First-principles data

compound, space group, case, theory, result, experiment
Na2AgTlCl6, R3, -, r²SCAN, lattice constant a 6.886 Å; lattice constant c 18.40 Å; density 3.764 g/cm³; mean distance to the nearest neighbour 2.660 Å; mean distance from Cl to its 4 nearest neighbours 2.749 Å, -
Hf2Ti2BiSb, I4mm, -, r²SCAN, lattice constant a 4.014 Å; lattice constant c 15.46 Å; density 10.45 g/cm³; mean distance to the nearest neighbour 2.867 Å; mean distance from Bi to its 9 nearest neighbours 2.926 Å, -
PtPdSe4, C2/m, -0.75% (100) biaxial strain, r2SCAN+D3(BJ), lattice constant a 11.98 Å; lattice constant b 3.716 Å; lattice constant c 6.435 Å; density 8.473 g/cm³; mean distance to the nearest neighbour 2.507 Å; shortest distance from Pt to its first shell of neighbours 2.503 Å, -
AgIn5, P4/mmm, -, r²SCAN, lattice constant a 3.284 Å; lattice constant c 13.55 Å; density 7.751 g/cm³; mean distance to the nearest neighbour 3.152 Å, -
GaB4P4Sb, I-4, -, r²SCAN, lattice constant a 7.647 Å; lattice constant c 4.876 Å; density 4.177 g/cm³; mean distance to the nearest neighbour 2.045 Å, -
Cu4Zn2Sn2Se7S, P1, -, r²SCAN, lattice constant a 6.594 Å; lattice constant b 6.917 Å; lattice constant c 7.954 Å; density 5.525 g/cm³; mean distance to the nearest neighbour 2.394 Å; shortest distance from Zn to its first shell of neighbours 2.371 Å, -
In2Ga2PAs3, R3m, at 1 GPa, r²SCAN, lattice constant a 4.102 Å; lattice constant c 40.48 Å; density 5.278 g/cm³; mean distance to the nearest neighbour 2.475 Å; shortest distance from In to its first shell of neighbours 2.546 Å; longest distance from In to its first shell of neighbours 2.626 Å, -
YSi2TaO8, I-4m2, -, r²SCAN, lattice constant a 6.671 Å; lattice constant c 5.938 Å; density 5.707 g/cm³; mean distance to the nearest neighbour 1.715 Å, -
In4NP3, R3m, -, r²SCAN, lattice constant a 4.022 Å; lattice constant c 39.56 Å; density 5.090 g/cm³; mean distance to the nearest neighbour 2.408 Å, -
chalcopyrite copper aluminum telluride, -, -, r²SCAN, lattice constant a 6.042 Å; lattice constant c 12.01 Å; density 5.239 g/cm³; mean distance to the nearest neighbour 2.597 Å, "a = 5.976, c = 11.8 Å (chalcopyrite, 298 K), density = 5.5 g/cm³ (chalcopyrite)"
Ge5SSe2Te2, R3m, +1% biaxial strain in the (0001) plane, r²SCAN, lattice constant a 4.044 Å; lattice constant c 52.89 Å; density 5.377 g/cm³; mean distance to the nearest neighbour 2.695 Å; shortest distance from Te to its first shell of neighbours 2.781 Å; longest distance from Te to its first shell of neighbours 3.275 Å, -
C49 titanium disilicide, Cmcm, -2% (100) biaxial strain, r²SCAN, lattice constant a 3.570 Å; lattice constant b 13.24 Å; lattice constant c 3.493 Å; density 4.184 g/cm³; mean distance to the nearest neighbour 2.474 Å; shortest distance from Ti to its first shell of neighbours 2.558 Å, "TiSi2 (Cmcm): a = 3.55, b = 13.49, c = 3.55 Å (film, X-ray diffraction, on the paper's own axes); unstrained TiSi2 (C49, Cmcm): density = 3.9 g/cm³"